Calculated properties

Within r²SCAN, SnZn₂SiP₄ in I4̄ is found to have a volume of 21 Å³ per atom. CoPt2Cu in R-3m was studied in r²SCAN, where its volume equals 14 Å³ per atom. Within r²SCAN, Ni₄CsP₃ in P4/mmm is found to have a volume of 17 Å³ per atom. Within r²SCAN, ZnCo₃Ge₄ in R3̄m is found to have a volume of 14 Å³ per atom. Nb₃SbSe₆ in P6₃22 was studied in r2SCAN+rVV10, where its volume equals 23 Å³ per atom. Within r²SCAN, AlGaGeO₅ in P2₁/c is found to have a volume of 9 Å³ per atom. WTiCu₂Ag₂Rb₂S₈ in Pma2 was studied in r²SCAN, where its volume equals 26 Å³ per atom. beta-Mn-type Al₂Mo₃C was studied in HSE, where its volume equals 13 Å³ per atom. MgTa2N3 in P63/mcm was studied in r²SCAN, where its volume equals 10 Å³ per atom. Within r²SCAN, TaSr₂Na₃O₆ in Fddd is found to have a volume of 14 Å³ per atom. Ti₅N₆ in Cmme was studied in GGA-PBEsol, where its volume equals 10 Å³ per atom. Cu₂Ce₁₅O₃₂ in I4/mmm was studied in r2SCAN+U, where its volume equals 13 Å³ per atom. ZrYKO₄ in Pbcm was studied in r²SCAN, where its volume equals 15 Å³ per atom. CuYOBr₂ in Cmme was studied in r²SCAN, where its volume equals 23 Å³ per atom. cubic scandium oxide was studied in r2SCAN+rVV10, where its volume equals 12 Å³ per atom. Experiment gives it a volume of 11.80 Å³/atom (diffraction). Ir₂Te₃Se₃ in P2₁ was studied in r2SCAN+rVV10, where its volume equals 23 Å³ per atom.